Calculated properties

When the (11$\bar{2}$0) Al1 Cu2 In1 O4 surface (P$\bar{3}$m1) (thickness t = 6.2 Å) is calculated with DFT-PBE, the ionisation energy is 4.72 eV.
We ran DFT-r2SCAN on the (11-20) surface of Cd2Hg2SeTe3 (R3m) (6.9 Å film) and found that its ionisation energy is 5.38 eV.
When a (110) film of KNaH2 (about 10 Å thick ({100} on the underlying cubic axes), with Tl for the outermost K) is calculated with HSE06@PBE, the ionisation energy is 3.80 eV.
We ran DFT-r2SCAN on the (010) orthorhombic silver sulphate surface (Fddd) (thickness t = 8.5 Å) and found that its ionisation energy is 6.39 eV.
When the (11$\bar{2}$0) As1 Ga1 In1 Sb1 surface (P3m1) (thickness t = 8.6 Å) is calculated with DFT-PBEsol, the ionisation energy is 4.91 eV.
We ran HSE06@PBE on an isolated sheet of S1 Se1 W1 (P$\bar{3}$m1) (2-layer) and found that its ionisation energy is 5.79 eV.
We ran DFT-PBEsol on an isolated sheet of As1 S1 Sb1 Te2 (at an in-plane biaxial strain of +1.5%) (remark: doubtful) and found that its ionisation energy is 5.87 eV.
We ran DFT-PBE on the (11-20) surface of Al2SbP (R3m) (8.2 Å film) and found that its ionisation energy is 4.98 eV.
We ran r²SCAN+rVV10 on the (010) face of tantala (Ta$_2$O$_5$) (Cmmm) (thickness t = 19.5 Å) and found that its ionisation energy is 5.88 eV.
When an isolated sheet of S1 Se1 Sn1 (P2$_1$/m) (1 layer thick) is calculated with r²SCAN+D3(BJ), the ionisation energy is 6.44 eV.
When the (111) face of cuprite (copper(I) oxide) (thickness t = 7.3 Å) is calculated with DFT-PBEsol, the ionisation energy is 4.89 eV. As measured, it has an ionisation energy of 5.62 eV (cuprite, simple cubic, (111) face, 300 K, photoemission with 6 eV laser light).
When the (11-20) surface of Ga2AlSbAs2 (P3m1) (8.3 Å film) is calculated with DFT-PBEsol, the ionisation energy is 4.91 eV.